Calculated properties

compound  symmetry  system  theory  remark  result  expt.
InGaScAlS$_{6}$  R3  -  SevenNet-0 (machine-learned potential)  -  elastic constant C44 21.43 GPa  -
ScTe  Fm-3m  -  PBE  -  elastic constant C44 13.75 GPa  -
GaAs (gallium(III) arsenide)  P6$_{3}$mc  cell parameters taken from InAs  SevenNet-l3i5+D3(BJ) (machine-learned potential)  -  elastic constant C44 24.26 GPa; Poisson's ratio (Hill average) 0.044; longitudinal speed of sound in a polycrystal 3.542 km/s; transverse speed of sound in a polycrystal 2.447 km/s; elastic Debye temperature 259.4 K  unstrained GaAs (F-43m): Poisson's ratio = 0.244 (isotropic average of measured elastic constants), longitudinal speed of sound = 5.24 km/s, transverse speed of sound = 3.35 km/s (single crystal, 300 K, piezoelectrically active shear mode); unstrained GaAs (zincblende, F-43m): Debye temperature = 340 K
Cu3Au-type Ni$_{3}$Pt  -  -  rVV10  -  elastic constant C44 115.0 GPa; largest spin moment on one atom 0.721 μB; Poisson's ratio (Hill average) 0.309; longitudinal speed of sound in a polycrystal 4.995 km/s; transverse speed of sound in a polycrystal 2.627 km/s; elastic Debye temperature 376.6 K  -
chalcopyrite MgSiP2  I-42d  -  SevenNet-0 (machine-learned potential)  -  elastic constant C44 32.92 GPa; Poisson's ratio (Hill average) 0.339; longitudinal speed of sound in a polycrystal 6.823 km/s; transverse speed of sound in a polycrystal 3.371 km/s; elastic Debye temperature 407.1 K  -
Mn$_{2}$PCl  P3m1  -  PET-OMat-S (machine-learned potential)  not the ground state; doubtful: it relaxed to a cell whose proportions differ from the given one's by over 8%  elastic constant C44 9.38 GPa; Poisson's ratio (Hill average) 0.301; longitudinal speed of sound in a polycrystal 3.164 km/s; transverse speed of sound in a polycrystal 1.689 km/s; elastic Debye temperature 204.0 K  -
chalcopyrite zinc germanium arsenide  -  -  WC  -  elastic constant C44 50.91 GPa; Poisson's ratio (Hill average) 0.277; longitudinal speed of sound in a polycrystal 4.906 km/s; transverse speed of sound in a polycrystal 2.725 km/s; elastic Debye temperature 318.7 K  transverse speed of sound = 2.73 km/s, Debye temperature = 263 K (from elastic constants)
NbAs (niobium arsenide)  I4$_{1}$md  -  r2SCAN  -  elastic constant C44 75.95 GPa; Poisson's ratio (Hill average) 0.282; longitudinal speed of sound in a polycrystal 6.046 km/s; transverse speed of sound in a polycrystal 3.329 km/s; elastic Debye temperature 423.5 K  Debye temperature = 450 K (Weyl semimetal phase, single crystal, calorimetric, thermal relaxation calorimetry)
BaMnIrAs$_{2}$  I$\bar{4}$m2  -  SevenNet-0 (machine-learned potential)  -  elastic constant C44 17.24 GPa  -
MoOs$_{2}$Al  Fm$\bar{3}$m  -  PBEsol  -  elastic constant C44 148.2 GPa; Poisson's ratio (Hill average) 0.323; longitudinal speed of sound in a polycrystal 5.624 km/s; transverse speed of sound in a polycrystal 2.876 km/s; elastic Debye temperature 395.8 K  -
NbP  I41md  -  PBEsol  -  elastic constant C44 109.8 GPa; Poisson's ratio (Hill average) 0.264; longitudinal speed of sound in a polycrystal 7.316 km/s; transverse speed of sound in a polycrystal 4.142 km/s; elastic Debye temperature 549.5 K  C44 = 109 GPa (tetragonal non-centrosymmetric, single crystal, 77 K, ultrasound pulse-echo)
MgCu$_{2}$S$_{2}$Se  P3m1  -  SevenNet-0 (machine-learned potential)  -  elastic constant C44 8.59 GPa  -
fluorite-type PtSn$_{2}$  Fm$\bar{3}$m  -  PBE  -  elastic constant C44 21.10 GPa  -
Ge$_{3}$Si$_{3}$N$_{8}$  R3  -  PET-OMat-S (machine-learned potential)  -  elastic constant C44 109.4 GPa; Poisson's ratio (Hill average) 0.263; Vickers hardness (empirical estimate) 18.48 GPa; longitudinal speed of sound in a polycrystal 9.086 km/s; transverse speed of sound in a polycrystal 5.157 km/s; elastic Debye temperature 775.2 K  -
Sn3Ge3N8  R-3m  -  PET-OMAD-S (machine-learned potential)  -  elastic constant C44 118.0 GPa; Poisson's ratio (Hill average) 0.227; Vickers hardness (empirical estimate) 19.99 GPa; longitudinal speed of sound in a polycrystal 7.290 km/s; transverse speed of sound in a polycrystal 4.334 km/s; elastic Debye temperature 632.1 K  -
Mg$_{3}$Lu  Pm$\bar{3}$m  -  PBE+U  -  elastic constant C44 39.39 GPa; Poisson's ratio (Hill average) 0.330  -
Be$_{2}$BiI  P3m1  -  PBE+D3(BJ)  doubtful  elastic constant C44 12.96 GPa; Poisson's ratio (Hill average) 0.264  -
In$_{6}$AsSb$_{5}$  P$\bar{4}$m2  -  PET-OMat-S (machine-learned potential)  -  elastic constant C44 25.01 GPa; Poisson's ratio (Hill average) 0.303; Vickers hardness (empirical estimate) 2.739 GPa; longitudinal speed of sound in a polycrystal 3.455 km/s; transverse speed of sound in a polycrystal 1.837 km/s; elastic Debye temperature 186.2 K  -
Cd2AsCl  P3m1  -  PBEsol  doubtful  elastic constant C44 6.58 GPa; Poisson's ratio (Hill average) 0.433; longitudinal speed of sound in a polycrystal 2.821 km/s; transverse speed of sound in a polycrystal 0.969 km/s; elastic Debye temperature 107.4 K  -
HfSiSe (hafnium silicon selenide)  P4/nmm  -  PBE+D3(BJ)  -  elastic constant C44 99.97 GPa; Poisson's ratio (Hill average) 0.218  -
TaMoN2  P-6  -  PET-OMat-S (machine-learned potential)  -  elastic constant C44 138.4 GPa  -
MgAl$_{2}$HfO$_{6}$  P4/mmm  -  MACE-MPA-0 (machine-learned potential)  -  elastic constant C44 116.7 GPa; Poisson's ratio (Hill average) 0.251; longitudinal speed of sound in a polycrystal 7.695 km/s; transverse speed of sound in a polycrystal 4.435 km/s; elastic Debye temperature 687.1 K  -
Na2BaNI  P4/mmm  -  PET-OMat-S (machine-learned potential)  -  elastic constant C44 19.11 GPa  -
SnGeS4  I-4  -  PET-OMAD-S (machine-learned potential)  -  elastic constant C44 17.90 GPa  -